As measured, Ni (Fm-3m) has a saturation moment per atom of 0.606 μB (fcc, 0 K). We ran DFT-PBE on Ni in Fm-3m and found that its total magnetic moment per atom is 0.6 μ_B/atom.
When WSeO6 in P4/mmm is calculated with DFT-PBE, the mean atomic volume is 13 Å³ per atom.
We ran revPBE on vacancy-ordered double perovskite Rb2WCl6 in Fm-3m (-2% biaxial strain in the (111) plane) and found that its electronic density of states near the Fermi level (within about 0.2 eV) is 1.421 states/eV per atom.
When MoWSiN in Pmm2 is calculated with DFT-PBEsol, the mean atomic volume is 13 Å³ per atom.
When ZnSnO2 in P3m1 is calculated with DFT-PBE (remark: without LO-TO splitting), the highest phonon wavenumber at q = 0 (without LO–TO splitting) is 478 1/cm.
When GeSi2N4 in Pm (+1% biaxial strain in the (001) plane) is calculated with GFN1-xTB (tight binding), the directionally averaged hole effective mass (harmonic mean) is 2.001 m0, the E_strained − E_unstrained is 2.182 meV per atom and the average in-plane normal stress (+ tensile, − compressive) is 2.995 GPa.
When Sn3N4 in P31c is calculated with DFT-PBEsol (remark: without LO-TO splitting), the highest phonon wavenumber at q = 0 (without LO–TO splitting) is 753 1/cm.
Experiment gives MnBaSb2 (I4/mmm) a volume of 31.22 Å³/atom (diffraction). When MnBaSb2 in I4/mmm is calculated with PET-OMat-S (machine-learned potential), the mean atomic volume is 31 Å³ per atom.
We ran PW91 on ordered Ge0.5Sn0.5O2 in P-6m2 and found that its conduction-band effective mass is 0.24 m0.
Experimentally, SiO2 (P3221) has a volume of 12.57 Å³/atom (diffraction). We ran DFT-PBEsol on SiO2 in Pccn and found that its mean atomic volume is 14 Å³ per atom.
When NbCu3S4 (P-43m) is measured, the volume is 20.80 Å³/atom (294 K, diffraction). We ran DFT (r2SCAN) on sulvanite-type NbCu3S4 and found that its mean atomic volume is 21 Å³ per atom.
We ran PBEsol+D3 on Au2ZnSnTe4 in I-42m (+1.12% shear strain between [110] and [001]) and found that its calculated band gap is 0.0 eV.